cubic rhenium(VI) oxide, -3% (111) biaxial strain by PBEsol (remark: doubtful) => density of states within about 0.2 eV of the Fermi level 0.210 states/eV per atom
MoRu2Al [P4/mmm, #123] by BLYP => density of states within about 0.2 eV of the Fermi level 0.665 states/eV per atom, mean Fermi velocity 3.827 10⁵ m/s
PdMg [Pm-3m, #221], lattice fixed to that of PdIn by PBEsol => density of states within about 0.2 eV of the Fermi level 0.432 states/eV per atom, mean Fermi velocity 6.300 10⁵ m/s, Drude plasma energy (mean over directions) 7.480 eV, resistivity times mean free path, ρλ (mean over directions) 8.268 10⁻¹⁶ Ω m²
AgTi3 [I4/mmm, #139] by r2SCAN => density of states within about 0.2 eV of the Fermi level 1.367 states/eV per atom, mean Fermi velocity 2.090 10⁵ m/s
B2 PdCu by PBEsol (remark: doubtful) => density of states within about 0.2 eV of the Fermi level 0.686 states/eV per atom
Heusler ZrCu2In by AM05 => density of states within about 0.2 eV of the Fermi level 0.326 states/eV per atom, mean Fermi velocity 6.966 10⁵ m/s
AlB2-type zirconium boride [P6/mmm, #191], at 10 GPa by r2SCAN => density of states within about 0.2 eV of the Fermi level 0.091 states/eV per atom, Drude plasma energy (mean over directions) 4.677 eV, Drude plasma energy (in the basal plane) 4.750 eV, resistivity times mean free path, ρλ (mean over directions) 22.16 10⁻¹⁶ Ω m², resistivity times mean free path, ρλ (in the basal plane) 21.49 10⁻¹⁶ Ω m², resistivity times mean free path, ρλ (along c) 23.64 10⁻¹⁶ Ω m²
Al2PSb [R3m, #160], lattice fixed to that of Al2PAs by PBEsol => density of states within about 0.2 eV of the Fermi level 0.046 states/eV per atom
Nb [Im-3m] by PBEsol => density of states within about 0.2 eV of the Fermi level 1.468 states/eV per atom, mean Fermi velocity 5.773 10⁵ m/s, shear modulus (Hill average) 29.67 GPa, Young's modulus (Hill average) 84.47 GPa, elastic constant C11 265.4 GPa, elastic constant C12 143.2 GPa [observed: shear modulus = 37.5 GPa (bcc, polycrystal, 298 K), Young's modulus = 103 GPa (wire), C11 = 246.5 GPa (bcc), C12 = 135 GPa (single crystal, 300 K)]
LiPt7 [Fm-3m, #225] by PBEsol => density of states within about 0.2 eV of the Fermi level 1.061 states/eV per atom
AuCu I, +1% (001) biaxial strain by PBEsol+D3(BJ) => density of states within about 0.2 eV of the Fermi level 0.305 states/eV per atom, mean Fermi velocity 11.08 10⁵ m/s, energy relative to the unstrained cell 1.202 meV/atom, mean in-plane stress, positive in tension 1.135 GPa
Sc2GaC2 [I4/mmm, #139] by PBEsol => density of states within about 0.2 eV of the Fermi level 0.412 states/eV per atom, shear modulus (Hill average) 92.55 GPa, Young's modulus (Hill average) 225.4 GPa, elastic constant C11 243.6 GPa, elastic constant C12 73.25 GPa, elastic constant C13 56.94 GPa
rock-salt scandium monoselenide by r2SCAN => density of states within about 0.2 eV of the Fermi level 0.602 states/eV per atom, mean Fermi velocity 6.647 10⁵ m/s, Drude plasma energy (mean over directions) 6.017 eV, resistivity times mean free path, ρλ (mean over directions) 9.502 10⁻¹⁶ Ω m²
cubic Laves phase SrPd2 [Fd-3m] by PBEsol => density of states within about 0.2 eV of the Fermi level 0.487 states/eV per atom, shear modulus (Hill average) 38.55 GPa, Young's modulus (Hill average) 102.2 GPa, elastic constant C11 136.8 GPa, elastic constant C12 78.21 GPa, elastic constant C44 46.35 GPa
NiCu2In [F-43m, #216] by LDA => density of states within about 0.2 eV of the Fermi level 0.412 states/eV per atom, mean Fermi velocity 8.349 10⁵ m/s
WSi [Pm-3m, #221] by PBEsol => density of states within about 0.2 eV of the Fermi level 1.083 states/eV per atom, mean Fermi velocity 4.761 10⁵ m/s, Drude plasma energy (mean over directions) 8.159 eV, resistivity times mean free path, ρλ (mean over directions) 4.390 10⁻¹⁶ Ω m²
NbAl2 [P6/mmm] by r²SCAN+D3(BJ) => density of states within about 0.2 eV of the Fermi level 0.584 states/eV per atom, mean Fermi velocity 4.433 10⁵ m/s
CsCl-type YTl [Pm-3m] by PBEsol => density of states within about 0.2 eV of the Fermi level 0.713 states/eV per atom, mean Fermi velocity 3.745 10⁵ m/s, shear modulus (Hill average) 19.72 GPa, Young's modulus (Hill average) 53.44 GPa, elastic constant C11 71.47 GPa, elastic constant C12 56.17 GPa
nickel monoboride [Cmcm, #63] by PBE => density of states within about 0.2 eV of the Fermi level 0.304 states/eV per atom, mean Fermi velocity 4.345 10⁵ m/s, Drude plasma energy (mean over directions) 4.785 eV, resistivity times mean free path, ρλ (mean over directions) 11.21 10⁻¹⁶ Ω m²
ZrTi2HfN4 [P4mm], on the lattice of ZrTi2NbN4 by revPBE => density of states within about 0.2 eV of the Fermi level 0.391 states/eV per atom
sodium titanium disulfide [R-3m, #166] by LAK => density of states within about 0.2 eV of the Fermi level 0.629 states/eV per atom, mean Fermi velocity 3.132 10⁵ m/s
AsAlNP [Pmm2, #25] by PBEsol => density of states within about 0.2 eV of the Fermi level 0.201 states/eV per atom, mean Fermi velocity 6.209 10⁵ m/s, Drude plasma energy (mean over directions) 3.965 eV, resistivity times mean free path, ρλ (mean over directions) 22.05 10⁻¹⁶ Ω m²
TaNbC [P3m1, #156] by BLYP+SOC => density of states within about 0.2 eV of the Fermi level 0.300 states/eV per atom, mean Fermi velocity 2.983 10⁵ m/s
LaCd2Ge2 [P-3m1] by PBE+D3(BJ) => density of states within about 0.2 eV of the Fermi level 0.467 states/eV per atom
fcc Ir [Fm-3m], +3.6% shear strain between [001] and [110] by WC => density of states within about 0.2 eV of the Fermi level 0.902 states/eV per atom, mean Fermi velocity 7.909 10⁵ m/s, Drude plasma energy (mean over directions) 10.77 eV, resistivity times mean free path, ρλ (mean over directions) 3.652 10⁻¹⁶ Ω m² [observed: Ir (Fm-3m): product of resistivity and mean free path = 3.8 10⁻¹⁶ Ω m² (film, 295 K, by Fuchs' model, Fuchs-Sondheimer fit of resistivity against thickness)]
Cr3Si-type V3Pt by LDA => density of states within about 0.2 eV of the Fermi level 1.381 states/eV per atom
CuAl2-type CuIn2 [I4/mcm, #140] by PBEsol => density of states within about 0.2 eV of the Fermi level 0.362 states/eV per atom, Drude plasma energy (mean over directions) 9.013 eV, Drude plasma energy (in the basal plane) 8.905 eV, Drude plasma energy (along c) 9.226 eV, resistivity times mean free path, ρλ (mean over directions) 8.135 10⁻¹⁶ Ω m², resistivity times mean free path, ρλ (in the basal plane) 8.518 10⁻¹⁶ Ω m²
L12 TaCo3 [Pm-3m] by r2SCAN => density of states within about 0.2 eV of the Fermi level 0.673 states/eV per atom, mean Fermi velocity 3.131 10⁵ m/s, Drude plasma energy (mean over directions) 4.456 eV, resistivity times mean free path, ρλ (mean over directions) 10.80 10⁻¹⁶ Ω m²
metallic silver, biaxially strained by +1.5% in the (001) plane, cell otherwise fixed by PBEsol+SOC (remark: doubtful) => density of states within about 0.2 eV of the Fermi level 0.275 states/eV per atom
hcp titanium, -1.2% (0001) biaxial strain by LDA => density of states within about 0.2 eV of the Fermi level 1.110 states/eV per atom, mean Fermi velocity 2.494 10⁵ m/s, Drude plasma energy (mean over directions) 3.892 eV, Drude plasma energy (in the basal plane) 3.805 eV, Drude plasma energy (along c) 4.061 eV, resistivity times mean free path, ρλ (mean over directions) 11.52 10⁻¹⁶ Ω m² [observed: unstrained Ti (P63/mmc): plasma energy = 2.52 eV (Drude fit by eye to infrared optical constants)]
B2 TiOs [Pm-3m, #221] by PBEsol => density of states within about 0.2 eV of the Fermi level 0.214 states/eV per atom, Drude plasma energy (mean over directions) 4.658 eV, resistivity times mean free path, ρλ (mean over directions) 18.11 10⁻¹⁶ Ω m²
TaAl [P4/mmm, #123] by r2SCAN => density of states within about 0.2 eV of the Fermi level 0.371 states/eV per atom, mean Fermi velocity 6.412 10⁵ m/s, Drude plasma energy (mean over directions) 5.668 eV, Drude plasma energy (in the basal plane) 5.029 eV, Drude plasma energy (along c) 6.766 eV, resistivity times mean free path, ρλ (mean over directions) 11.93 10⁻¹⁶ Ω m²